First-principles data

tetragonal Ta4W5Mo (#123), Hf on the Ta site (site 1 of 2), 1/16 substitution; SG4; N(E) within ~0.4 eV of E_F: 0.636 states/eV per atom
tetragonal NbSiSe (#129); rVV10; N(E) within ~0.4 eV of E_F: 0.445 states/eV per atom
orthorhombic NbVMo6 (#38); r²SCAN+SOC; N(E) within ~0.4 eV of E_F: 0.499 states/eV per atom
NaCl-type manganese mononitride; GGA-PBEsol (remark: not the ground state); N(E) within ~0.4 eV of E_F: 0.619 states/eV per atom; degree of spin polarisation around E_F: -22.71 %; largest atomic spin magnetic moment: 2.385 Bohr magnetons; vs measured: MnN (theta-MnN, tetragonally distorted NaCl type, I4/mmm): ordered moment 3.3 μB (for Mn, 300 K, neutron powder diffraction)
cubic aluminum monotelluride (#225); r²SCAN; N(E) within ~0.4 eV of E_F: 0.411 states/eV per atom
orthorhombic GeSi8C3 (#25), neutral Si monovacancy (site 2 of 5), 48-atom simulation cell; r²SCAN+rVV10; N(E) within ~0.4 eV of E_F: 0.160 states/eV per atom
tetragonal ScHf2Al9 (#123), neutral Al monovacancy (site 4 of 4), 24-atom simulation cell; HSE03; N(E) within ~0.4 eV of E_F: 0.316 states/eV per atom
trigonal Co6CuAu11In12 (#157); GGA-PBEsol; N(E) within ~0.4 eV of E_F: 0.772 states/eV per atom; degree of spin polarisation around E_F: -42.04 %; largest atomic spin magnetic moment: 1.047 Bohr magnetons
HfPt6Ga (P4/mmm); r²SCAN; N(E) within ~0.4 eV of E_F: 0.470 states/eV per atom
tetragonal TaPt6Ga (#123), Hf on the Ta site, 1/4 substitution; HSE; N(E) within ~0.4 eV of E_F: 0.243 states/eV per atom
hexagonal NbMoN2 (#187); WC; N(E) within ~0.4 eV of E_F: 0.434 states/eV per atom
tetragonal MgMoPd6 (#123), Cu on the Pd site (next to 4 Mo and 8 Pd), 1/24 substitution; r²SCAN (remark: doubtful); N(E) within ~0.4 eV of E_F: 0.465 states/eV per atom; total spin magnetic moment of the cell: 2.947 Bohr magnetons; largest atomic spin magnetic moment: 0.688 Bohr magnetons
hexagonal trivanadium tetrasulfide (#176), N on the S site (4-fold site), 1/16 substitution; r²SCAN+D3(BJ)-ATM; N(E) within ~0.4 eV of E_F: 0.480 states/eV per atom
tetragonal Ru2CoNi3Al6 (#99), neutral Ni monovacancy (next to 8 Al, 1 Co and 5 Ni), 48-atom simulation cell; r²SCAN; N(E) within ~0.4 eV of E_F: 0.414 states/eV per atom
rhombohedral Sr3MgAl8 (#160), neutral Sr-on-Mg antisite, 48-atom simulation cell; GGA-PBEsol; N(E) within ~0.4 eV of E_F: 0.537 states/eV per atom
cubic MoNi5 (#216), Ti on the Mo site, 1/4 substitution; PBEsol+SOC; N(E) within ~0.4 eV of E_F: 0.965 states/eV per atom
orthorhombic Co5Si3 (#65); GGA-PBEsol; N(E) within ~0.4 eV of E_F: 0.685 states/eV per atom; degree of spin polarisation around E_F: -6.02 %; largest atomic spin magnetic moment: 0.360 Bohr magnetons; magneto-crystalline anisotropy energy per atom (positive values indicate an easy axis): 0.015 meV/atom; uniaxial magnetocrystalline anisotropy constant K_u (positive for easy axis): 0.227 MJ/m³; orbital moment m_orb of the most strongly magnetic element: 0.008 Bohr magnetons
hexagonal MgZr4InC2 (#187); r²SCAN+SOC; N(E) within ~0.4 eV of E_F: 0.511 states/eV per atom
monoclinic CoRuP2 (#11); vdW-DF-cx; N(E) within ~0.4 eV of E_F: 0.467 states/eV per atom
orthorhombic HfWSi (#62); DFT-LDA; N(E) within ~0.4 eV of E_F: 0.403 states/eV per atom
hexagonal Pt3B (#182), P on the B site, 1/6 substitution; GGA-PBEsol; N(E) within ~0.4 eV of E_F: 0.457 states/eV per atom
Y6NiSb2 (P-62m), neutral Y vacancy (11-fold site), 27-atom cell; HISS; N(E) within ~0.4 eV of E_F: 0.490 states/eV per atom; degree of spin polarisation around E_F: 22.97 %; largest atomic spin magnetic moment: 0.464 Bohr magnetons
Ti2TaAl9 (C2/m); BEEF-vdW; N(E) within ~0.4 eV of E_F: 0.356 states/eV per atom
tetragonal Sr3Ni4Sb4 (#121); DFT-LDA; N(E) within ~0.4 eV of E_F: 0.667 states/eV per atom
hexagonal Zr3O (#182), Pb on the Zr site, 1/18 substitution; r²SCAN; N(E) within ~0.4 eV of E_F: 0.630 states/eV per atom
hexagonal TaNb2CN2 (#187), W on the Nb site (next to 3 C and 3 N), 1/16 substitution; r²SCAN+SOC; N(E) within ~0.4 eV of E_F: 0.303 states/eV per atom
C49 titanium disilicide (#63), Sb on the Si site (12-fold site), 1/36 substitution; DFT-LDA; N(E) within ~0.4 eV of E_F: 0.323 states/eV per atom
rhombohedral BaCuZnAl (#160), neutral H interstitial defect, 32-atom simulation cell; r²SCAN+D3(BJ); N(E) within ~0.4 eV of E_F: 0.457 states/eV per atom
monoclinic Ge3BiGaTe6 (#8), neutral Ge monovacancy (site 1 of 3), 33-atom simulation cell; r²SCAN+rVV10; N(E) within ~0.4 eV of E_F: 0.393 states/eV per atom
trigonal Ga2AlNAs2 (#156), C on the N site (next to 1 Al), with 25% carbon; AM05; N(E) within ~0.4 eV of E_F: 0.174 states/eV per atom
hcp Co (P63/mmc), V substituting for Co, 1 in 36; r²SCAN (remark: doubtful); N(E) within ~0.4 eV of E_F: 0.816 states/eV per atom; degree of spin polarisation around E_F: -65.78 %; total spin magnetic moment of the cell: 56.46 Bohr magnetons; largest atomic spin magnetic moment: 1.769 Bohr magnetons
Sc3ZrO (Pm-3m), neutral Sc-on-Zr antisite, 35-atom cell; GGA-PBEsol; N(E) within ~0.4 eV of E_F: 1.220 states/eV per atom